Simulation summary

Experimentally, SrO2 (I4/mmm) has a formation enthalpy of -633.6 kJ/mol (298 K, Kubaschewski thermochemical tables). Calculations on strontium peroxide (SrO2) [I4/mmm, no. 139] with DFT-PBE yield a formation energy of -1.87 eV per atom. With r2SCAN+rVV10, we obtain for NaRuTeO6 [P2/c] a formation energy of -1.29 eV per atom. Calculations on Ba2OBr2 [Ibam, no. 72] with r2SCAN+rVV10 yield a formation energy of -2.75 eV per atom. As measured, CrF2 (P21/c) has a formation enthalpy of -181 kcal/mol, or -2.616 eV/atom (single crystal, 298 K). Calculations on chromium difluoride (CrF2) [C2/m, no. 12] with DFT-PBE yield a formation energy of -2.22 eV per atom. In the lab, Sr2PbO4 (Pbam) shows a formation enthalpy of -1565 kJ/mol (powder, 298.15 K, isoperibol solution calorimetry in 6M HCl). With DFT-PBE, we obtain for strontium orthoplumbate (Sr2PbO4) [Pbam, no. 55] a formation energy of -2.05 eV per atom. With DFT (r2SCAN), we obtain for ZnK4P2 [R-3m, no. 166] a formation energy of -0.53 eV per atom. In the lab, ZnY (Pm-3m) shows a formation enthalpy of -89.79 kJ/mol, or -0.4653 eV/atom (powder, 298 K, zinc vapour pressure by dew point). With DFT (r2SCAN), we obtain for CsCl-type ZnY a formation energy of -0.39 eV per atom. With DFT (r2SCAN), we obtain for Hg8PdMn [I4mm, no. 107] a formation energy of -0.08 eV per atom. Calculations on Ag3FeI6 [R-3] with r2SCAN+rVV10 yield a formation energy of -0.24 eV per atom. Calculations on SeAtI [Cm, no. 8] with r2SCAN+rVV10 yield a formation energy of 0.09 eV per atom. Calculations on aluminum metaborate (AlB3O6) [I4_1md, no. 109] with DFT-PBE yield a formation energy of -2.39 eV per atom. With DFT-PBE, we obtain for sodium hexafluorochromate(III) (Na3CrF6) [P2_1/c, no. 14] a formation energy of -2.77 eV per atom. Calculations on L12-ordered PtFe3 with DFT-PBE yield a formation energy of -0.07 eV per atom. Experiment gives HfRh (Pm-3m) a formation enthalpy of -191.6 kJ/mol (experimental value quoted from Topor and Kleppa). Calculations on HfRh [Cmcm] with DFT-PBE yield a formation energy of -0.84 eV per atom. Calculations on CsRbAu2 [Amm2] with DFT (r2SCAN) yield a formation energy of -0.34 eV per atom. With r2SCAN+rVV10, we obtain for Na4SiSe4 [P-421c] a formation energy of -1.12 eV per atom.